compound & space group & system & functional & result & measured \\
\hline
Ti$_{2}$Hf$_{2}$CN$_{3}$ & P$\bar{3}$m1 & - & DFT (PBEsol) & density of states within about 0.2 eV of the Fermi level 0.298 states/eV per atom; shear modulus (Hill average) 149.3 GPa; Young's modulus (Hill average) 377.6 GPa; elastic constant C11 518.4 GPa; elastic constant C12 160.4 GPa; elastic constant C13 108.3 GPa & - \\
Sc$_{3}$Se$_{2}$S$_{2}$ & C2/m & (001) plane strained biaxially by +1% & hybrid DFT (HSE06) & density of states within about 0.2 eV of the Fermi level 0.234 states/eV per atom; energy relative to the unstrained cell 2.022 meV/atom; mean in-plane stress, positive in tension 1.494 GPa & - \\
AlFe$_{2}$Mn & Fm$\bar{3}$m & at the lattice parameters of MnFe$_{2}$Ga & MS-B86bl & density of states within about 0.2 eV of the Fermi level 0.223 states/eV per atom; mean Fermi velocity 1.323 10⁵ m/s; spin polarisation near the Fermi level 94.09 %; largest spin moment on one atom 2.487 μB & - \\
WCu$_{3}$As$_{2}$ & P$\bar{4}$m2 & at the lattice parameters of CrCu$_{3}$As$_{2}$ & r2SCAN+rVV10 & density of states within about 0.2 eV of the Fermi level 0.278 states/eV per atom & - \\
La2ZnGa & Pmm2 & - & SOGGA & density of states within about 0.2 eV of the Fermi level 0.787 states/eV per atom; mean Fermi velocity 2.859 10⁵ m/s & - \\
Al & Fm-3m & +1.12% shear strain between [001] and [110] & DFT (r2SCAN) & density of states within about 0.2 eV of the Fermi level 0.350 states/eV per atom; mean Fermi velocity 15.38 10⁵ m/s; Drude plasma energy (mean over directions) 12.37 eV; resistivity times mean free path, ρλ (mean over directions) 5.326 10⁻¹⁶ Ω m²; energy relative to the unstrained cell 0.487 meV/atom; shear stress 0.603 GPa & unstrained Al (Fm-3m): plasma energy = 14.76 eV (Drude fit to measurements, epsilon infinity taken as 1), product of resistivity and mean free path = 7.6 10⁻¹⁶ Ω m² (single crystal, by Fuchs' model, residual resistivity against thickness) \\
RhPt2Cu & Pmmm & on the lattice of CoPt2Cu & rev-vdW-DF2+SOC & density of states within about 0.2 eV of the Fermi level 1.161 states/eV per atom & - \\
BiInScO$_{2}$ & I4mm & - & DFT-LDA & density of states within about 0.2 eV of the Fermi level 0.234 states/eV per atom & - \\